Cs$_{2}$MoOF$_{5}$ (I4mm, #107), -3.6% equibiaxial strain in (001) by PBEsol -> average volume per atom 20.1 Å³/atom
Ga$_{4}$N$_{3}$As (P3m1, #156) by PET-MAD-S 1.6 (machine-learned potential) -> average volume per atom 13.7 Å³/atom
ordered Sn$_{0.5}$Ge$_{0.25}$Si$_{0.25}$ (P$\bar{4}$m2, #115) by r²SCAN -> average volume per atom 27.9 Å³/atom
MgYPdAu (F$\bar{4}$3m, #216) by LDA -> average volume per atom 18.6 Å³/atom
Cs$_{4}$AgI$_{3}$ (Cmmm, #65), external pressure of 2 GPa by HISS+SOC -> average volume per atom 49.9 Å³/atom
RbInSe (Cmcm, #63), uniaxially strained by -1% along [010] by r²SCAN -> average volume per atom 33.6 Å³/atom
NaLaScNbO$_{6}$ (R3, #146) by PBEsol -> average volume per atom 13.4 Å³/atom
α-tin(II) telluride by r²SCANh -> average volume per atom 33.1 Å³/atom [experiment: SnTe (Fm-3m): volume 31.45 Å³/atom (diffraction)]
chalcopyrite copper aluminum disulfide by PET-OMAD-S (machine-learned potential) -> average volume per atom 18.0 Å³/atom [experiment: volume 18.38 Å³/atom (diffraction)]
ordered In$_{0.2}$Ga$_{0.8}$As (I$\bar{4}$m2, #119) by vdW-DF-cx -> average volume per atom 24.0 Å³/atom
SrCdO2 (P4/mmm) by r²SCAN+D3(BJ)-ATM -> average volume per atom 14.9 Å³/atom
K$_{2}$Mg$_{3}$GeP$_{4}$ (C222, #21) by PET-MAD-S 1.6 (machine-learned potential) -> average volume per atom 24.7 Å³/atom